Computed values

ZrWC (P3m1) was studied in r²SCAN, where its cell volume per atom equals 14.4 Å^3/atom.
Within r²SCAN, D022 hafnium trialuminide (I4/mmm) is found to have a mean density of states in a window of roughly ±0.2 eV centred on EF of 0.296 states/eV per atom, an average electron speed at the Fermi level of 6.958 10⁵ m/s, a direction-averaged Drude plasma frequency of 5.022 eV, a free-carrier plasma energy in the ab plane of 5.145 eV, an unscreened plasma frequency along c of 4.767 eV and a direction-averaged ρλ of 15.15 10⁻¹⁶ Ω m².
Within r²SCAN, ordered Ta0.5Nb0.5N (P-3m1) is found to have a frequency of the lowest Γ-point optical mode (negative values denote imaginary frequencies) of 103.6 cm⁻¹.
Within GGA-PBE, cubic boron arsenide (+2.4% biaxial strain in the (111) plane, other dimensions held) is found to have an orientationally averaged effective hole mass (harmonic average) of 0.230 m0, an E_strained − E_unstrained of 16.62 meV atom⁻¹ and an average in-plane stress (tensile positive) of 7.491 GPa.
Within EAM (force field), Pt (Fm-3m) (+3% biaxial strain in the (001) plane) is found to have a cell volume per atom of 15.1 Å^3/atom. Experiment gives unstrained Pt (Fm-3m) a volume of 15.08 Å³/atom (diffraction).
Within PET-OMat-S (machine-learned potential), zinc silicon nitride (P3m1) (remark: without LO-TO splitting) is found to have an ω_max(Γ) of 976 cm⁻¹.
Within PET-OMAD-S (machine-learned potential), InAl2P2Sb (P3m1) is found to have a C44 of 26.11 GPa, a polycrystalline Poisson's ratio ν (Hill average) of 0.316, an estimated Vickers hardness (empirical correlation) of 4.078 GPa, a longitudinal acoustic velocity (polycrystalline average) of 5.004 km s⁻¹, an aggregate shear-wave velocity VS of 2.597 km s⁻¹ and a ΘD (elastic) of 298.5 K.
zinc-blende ZnS (F-43m) (at 5 GPa) was studied in PET-OMat-S (machine-learned potential), where its cell volume per atom equals 19.0 Å^3/atom. Experimentally, ZnS (F-43m) at ambient pressure has a volume of 19.84 Å³/atom (diffraction).
Within GGA-PBEsol, gallium arsenide (+2.4% biaxial strain in the (001) plane, other dimensions held) is found to have an average nearest-neighbor distance ⟨dNN⟩ of 2.491 Å, a minimum first-shell distance around Ga of 2.491 Å and a longest Ga bond length in the first coordination shell of 2.491 Å.
Within GGA-PBEsol, tetragonal LaC2 (I4/mmm) is found to have a lattice parameter a of 3.890 Å, a c lattice constant of 6.528 Å, a mass density of 5.476 g/cm3 and an average nearest-neighbor distance ⟨dNN⟩ of 1.736 Å. Measurements on it find a = 3.934, c = 6.572 Å (CaC2 type, 297 K, neutron diffraction) and a density of 5290 kg/m³ (CaC2 type).
Within r²SCAN, hcp Cd (P63/mmc) (at 3 GPa) is found to have a lattice parameter a of 2.933 Å, a c lattice constant of 5.610 Å, a mass density of 8.935 g/cm3, an average nearest-neighbor distance ⟨dNN⟩ of 2.933 Å, a minimum first-shell distance around Cd of 2.933 Å and a longest Cd bond length in the first coordination shell of 3.276 Å. As measured, Cd (hcp, P63/mmc) at ambient pressure has a density of 8650 kg/m³ (293 K). As measured, Cd (hexagonal, P63/mmc) at ambient pressure has a = 2.979, c = 5.619 Å.
NbRe (Cmme) was studied in optB88-vdW, where its mean density of states in a window of roughly ±0.2 eV centred on EF equals 0.823 states/eV per atom and its average electron speed at the Fermi level equals 5.203 10⁵ m/s.
Ti2Cd (I4/mmm) (+1.6% biaxial strain in the (001) plane, other dimensions held) was studied in GGA-PBEsol, where its calculated Eg equals 0.00 eV.
Within GGA-PBEsol, W4Ti (R-3m) is found to have a frequency of the lowest Γ-point optical mode (negative values denote imaginary frequencies) of 158.3 cm⁻¹, a phonon-limited basal-plane resistivity at 300 K of 5.180 micro-ohm cm, a phonon-induced electrical resistivity in the c direction at 300 K of 7.202 micro-ohm cm, a λep of 0.160 and a conduction-electron mean free path at 300 K of 22.00 nm.
NaSbTe2 (R-3m) was studied in GGA-PBEsol, where its mass density equals 5.367 g/cm3, its average nearest-neighbor distance ⟨dNN⟩ equals 3.101 Å, its lattice parameter a equals 4.356 Å, its c lattice constant equals 22.59 Å and its average distance from the Na site to its 6 nearest neighbors equals 3.228 Å. When NaSbTe2 (cubic, Fm-3m) is measured, the density is 5.24 g/cm³ (X-ray density, metastable, quenched).
Within PET-OMat-S (machine-learned potential), aluminum nitride (+1% biaxial strain in the (0001) plane) is found to have a cell volume per atom of 10.8 Å^3/atom. When unstrained AlN (P63mc) is measured, the volume is 10.43 Å³/atom (diffraction).
ordered Mg0.5Hg0.5S (P-4m2) was studied in PBE+D3, where its C13 equals 54.40 GPa, its C33 equals 62.56 GPa, its C44 equals 21.66 GPa, its polycrystalline Poisson's ratio ν (Hill average) equals 0.388, its longitudinal acoustic velocity (polycrystalline average) equals 3.997 km s⁻¹ and its aggregate shear-wave velocity VS equals 1.707 km s⁻¹.
Cs2HgO2 (I4/mmm) was studied in GLLB-SC, where its calculated minimum direct band gap equals 4.636 eV.
TaW2Mo (F-43m) was studied in GGA-PBEsol, where its lattice parameter a equals 6.346 Å, its mass density equals 16.75 g/cm3 and its average nearest-neighbor distance ⟨dNN⟩ equals 2.748 Å.
ordered HgTe0.25Se0.75 (P-43m) was studied in PET-OMAD-S (machine-learned potential), where its Hill-averaged shear modulus GH equals 13.64 GPa, its polycrystalline Young's modulus (Hill) equals 37.32 GPa, its Γ-point frequency of the computational cell's topmost phonon branch equals 161.6 cm⁻¹, its energy of mixing ΔE_mix (reference states: HgTe and HgSe, both in space group F-43m) equals 7.097 meV atom⁻¹, its polycrystalline Poisson's ratio ν (Hill average) equals 0.369 and its longitudinal acoustic velocity (polycrystalline average) equals 2.861 km s⁻¹.
Hg2S (Pn-3m) was studied in PET-MAD-S 1.6 (machine-learned potential), where its cell volume per atom equals 34.4 Å^3/atom.
Within BLYP, AlB2-type titanium diboride is found to have a calculated Eg of 0.00 eV. Measurements on it find a band gap of 0 eV (a metal, no gap).
Within GGA-PBEsol, Ta2VN3 (P-6m2) is found to have a bulk modulus of 354 GPa.
rock-salt zirconium carbide was studied in r²SCAN, where its cell volume per atom equals 13.1 Å^3/atom. Measurements on it find a volume of 12.98 Å³/atom (298 K, diffraction).
Within PET-OMat-S (machine-learned potential), parascandolaite (potassium magnesium fluoride) is found to have a cell volume per atom of 13.3 Å^3/atom. In experiments on it, the volume is 12.67 Å³/atom (diffraction).
boron phosphide (P-6m2) was studied in GGA-PBEsol, where its mean density of states in a window of roughly ±0.2 eV centred on EF equals 0.305 states/eV per atom, its average electron speed at the Fermi level equals 14.26 10⁵ m/s and its total energy per atom referenced to the zinc-blende (B3) structure equals 1225 meV atom⁻¹.
AlB2-type hafnium diboride was studied in GGA-PBEsol, where its cell volume per atom equals 9.8 Å^3/atom. In the lab, it shows a volume of 9.90 Å³/atom (diffraction).
ordered NaI0.75Cl0.25 (Pm-3m) was studied in GGA-PBE (remark: doubtful: the cell and its end members may not have kept one structure), where its energy of mixing ΔE_mix (reference states: NaCl and NaI, both in space group Fm-3m) equals 39.60 meV atom⁻¹.
Within PBE+D3(BJ), B3 aluminum phosphide is found to have a cell volume per atom of 20.3 Å^3/atom.
Within HSE, ordered Sn0.25Si0.75 (P-4m2) (+1.5% biaxial strain in the (001) plane, other dimensions held) is found to have a calculated Eg of 0.92 eV.
half-Heusler HfNiSi was studied in r²SCAN, where its formation energy from the elements equals -0.85 eV per atom.
B3 beryllium telluride was studied in mBJ, where its CBM effective mass equals 0.39 m0.